Formula & Symmetry & Case & Method & Theoretical minimum vertical band gap [eV] & measured \\
\hline
α-trisilicon tetranitride & P31c & under biaxial strain of -2.4% in the (10-10) plane & GLLB-SC & 7.270 & unstrained Si3N4 (P31c): optical gap 5.6 eV (powder, diffuse reflectance edge) \\
ordered Ga2Sn0.5Si0.5O5 & Amm2 & - & HSE06@PBE & 4.318 & - \\
ordered Hf0.75Ti0.25S2 & - & isolated sheet, in-plane strain: -1%, biaxial & HSE06+D3(BJ) & 1.332 & - \\
scandium orthoniobate (ScNbO4) & P-4m2 & - & GW (G0W0 from PBE) & 3.255 & ScNbO4 (monoclinic wolframite-type, P2/c): band gap 4.8 eV (powder, UV-vis diffuse reflectance) \\
CdInS2Cl & P2/m & - & GW (G0W0 from PBEsol) & 1.542 & - \\
ordered SnZr0.5Ti0.5O3 & P4mm & - & GW (G0W0 from PBE) & 3.386 & - \\
Ga3AlP4 & Amm2 & at 3 GPa & GW (G0W0 from PBEsol) & 2.080 & - \\
InGa2As3 & Imm2 & at 2 GPa & HSE06 & 1.155 & - \\
hafnium(IV) chloride (HfCl4) & P2/c & +2% axial strain along [100] at fixed cross-section & GLLB-SC & 6.444 & - \\
Sr3Hf2SnO9 & P4/mmm & - & GGA-PBEsol & 3.368 & - \\
SiC & F-43m & on the lattice of GeC & LDA & 4.370 & unstrained SiC (cubic, F-43m): smallest direct gap 6.0 eV (300 K) \\
ordered Hf0.5Ti0.5I4 & P2 & +1% axial strain along [100] at fixed cross-section & GGA-PBE & 1.121 & - \\